formula, symmetry, system, method, remark, result, expt.
L10 PtZn, -, -2.4% biaxial strain in the (001) plane, MACE-MPA-0 (machine-learned potential), without LO-TO splitting, top optical phonon 183 cm⁻¹, -
SrCo2, Fd-3m, on the lattice of SrRh2, r2SCAN, -, net moment 0.95 μB per atom, -
NbSeTe, "P6_3mc, no. 186", -, TPSS, -, density of states within about 0.2 eV of the Fermi level 0.999 states/eV per atom, -
PbSiBiSb, "R3m, no. 160", -, LAK, -, density of states within about 0.2 eV of the Fermi level 0.325 states/eV per atom; mean Fermi velocity 10.14 10⁵ m/s, -
Fe5Co3, C2/m, +2.4% biaxial strain in the (001) plane, PBEsol, doubtful, energy relative to the unstrained cell 14.60 meV/atom, -
TlInS2-II, -, +2.25% shear strain between [0001] and [11-20], LDA, -, theoretical band gap 0.21 eV, unstrained TlInS2 (C2/c): band gap 2.2 eV (indirect)
MoSSe, "P6_3mc, no. 186", "+1.6% uniaxial strain along [1-100], other dimensions held", GFN1-xTB (tight binding), doubtful: it relaxed to a cell whose proportions differ from the given one's by over 8%, lowest optical phonon at the zone centre (negative if imaginary) 16.15 cm⁻¹, -
SrBi2Se4, -, nanosheet, PBE+SOC, -, ionization potential 6.03 eV, -
In2TeSe, Cm, -1.2% biaxial strain in the (001) plane, PBE+D3(BJ), doubtful, hole mass (harmonic mean over directions) 0.139 m_e, -
WMoS2Te2, -, "nanosheet, +2% biaxial strain in its plane", PBE, -, mean distance to the nearest neighbour 2.543 Å; height between the outermost atoms 3.784 Å; shortest distance from W to its first shell of neighbours 2.393 Å; longest distance from W to its first shell of neighbours 2.870 Å, -
anatase (TiO2), -, -0.75% biaxial strain in the (001) plane, GFN1-xTB (tight binding), -, volume 10.1 Å³ per atom, "unstrained TiO2 (I41/amd): volume 11.37 Å³/atom (298 K, diffraction)"
MnGaSe2I, "P2/m, no. 10", on the lattice of MnGaSe2Br, PBEsol, -, mean distance to the nearest neighbour 2.540 Å; mean distance from the I site to its 4 nearest neighbours 2.744 Å, -